DFT results

* wurtzite CdS, (11-20) facet, 6.2 Å film: HSE06@PBE electron affinity χ 3.8 eV [measured: CdS (P63mc): electron affinity 4.8 eV (single crystal, photoemission)]
* orthorhombic SrSnO3 [Pnma], (001) surface, 11.6 Å film: PBEsol+D3(BJ) electron affinity χ 4.7 eV
* orthorhombic MoWO6 [Pmn2_1, No. 31], 2D sheet, 2 layers: vdW-DF2 electron affinity χ 7.8 eV
* HfSSe, neutral Se-on-S antisite (site 1 of 3) in a sheet, 27-atom cell: hybrid DFT (HSE06) electron affinity χ 4.7 eV
* monoclinic Bi2Sb2STe5 [Pm, No. 6], 2D sheet, 3 layers: PBE+D3 (remark: doubtful) electron affinity χ 4.9 eV
* ZnSe, (110)-cut slab, about 8 Å thick: PBE0@PBE electron affinity χ 3.1 eV
* Si2GeSn [R3m], (11-20) surface, 8.2 Å film, hydrogen-capped: revPBE electron affinity χ 3.3 eV
* monoclinic ScInO3 [C2/m, No. 12], (001) facet, 19.9 Å film: DFT (PBE) electron affinity χ 3.8 eV
* tetragonal BiNa3O4 [I-42m, No. 121], (100) facet, 13.1 Å film: DFT (PBE) electron affinity χ 5.1 eV
* 9R-ZnS [R3m, No. 160], (11-20) facet, 7.7 Å film: hybrid DFT (HSE06) electron affinity χ 3.1 eV [measured: ZnS (phase not stated): electron affinity 3.9 eV (300 K)]
* monoclinic Bi2ScSbTe6 [Cm, No. 8], 2D sheet, 1 layer: DFT (PBE) (remark: doubtful) electron affinity χ 3.9 eV
* AlN, sheet: PBE+D3(BJ) electron affinity χ 2.4 eV
* rhombohedral AlInO3 [R3c, No. 161], (11-20) facet, 5.2 Å film: vdW-DF electron affinity χ 4.8 eV
* α-quartz SiO2, (0001) facet, 7.4 Å film: DFT (PBE) electron affinity χ 4.9 eV [measured: SiO2 (phase not stated): electron affinity 0.9 eV]
* orthorhombic Tl2ClI [Amm2, No. 38], 2D sheet, 3 layers: HSE06@PBE (remark: doubtful) electron affinity χ 3.2 eV
* monoclinic SnMgO2 [P2_1/m, No. 11], (010) facet, 5.3 Å film: HSE06+D3(BJ) electron affinity χ 2.8 eV
* monoclinic W2S3Se [Pm, No. 6], 2D sheet, 1 layer: PBE+D3(BJ) (remark: doubtful) electron affinity χ 3.5 eV
* CuPt-ordered In2AsSb [R3m, No. 160], (11-20) facet, 8.9 Å film: PBE+D3(BJ) electron affinity χ 3.8 eV
* 3R-WS2, 2D sheet, 2 layers: rev-vdW-DF2 (remark: doubtful) electron affinity χ 4.0 eV
* rhombohedral InTe [R3m, No. 160], 2D sheet, 1 layer: PBE+D3(BJ) electron affinity χ 3.9 eV
* CaAl2Si2-type Cd2BaAs2, (10-11) facet, 10.4 Å film: DFT (LDA) electron affinity χ 4.1 eV
* monoclinic AlInP2 [Cm, No. 8], (010) facet, 10.0 Å film: PBE+D3(BJ) electron affinity χ 3.9 eV
* MgZn2Te3, (100) film, about 11 Å thick ({110} on the underlying cubic axes), with Se for the outermost Te: hybrid DFT (HSE06) electron affinity χ 3.5 eV
* rhombohedral Li4PCl [R-3m, No. 166], (11-20) facet, 10.5 Å film: LAK electron affinity χ 2.6 eV
* cubic SrF2 [Fm-3m], (111) surface, 13.5 Å film: DFT (PBE) electron affinity χ 1.4 eV
* trigonal B3BiAsSb [P3m1, No. 156], (11-20) facet, 7.3 Å film: DFT (PBE) electron affinity χ 4.4 eV
* BiInTe3 [C2/m], sheet, 2 layers: PBE+D3(BJ) (remark: doubtful: the cells may differ in a second way, such as a distortion that only some of them made, so their differences needn't come from the stated change) electron affinity χ 5.1 eV
* rhombohedral AlScN2 [R-3m, No. 166], (11-20) facet, 4.5 Å film: DFT (PBEsol) electron affinity χ 3.5 eV
* orthorhombic GeSiO4 [C222_1, No. 20], (110) facet, 5.0 Å film: DFT (PBEsol) electron affinity χ 4.1 eV
* monoclinic TaAlO4 [C2/m, No. 12], (001) facet, 18.5 Å film: DFT (PBE) electron affinity χ 2.9 eV
* orthorhombic ZnAs, (010) facet, 11.0 Å film: SCAN electron affinity χ 4.0 eV
* α-MgCl2 [R-3m, No. 166], 2D sheet, 1 layer: r²SCAN+D4 electron affinity χ 1.6 eV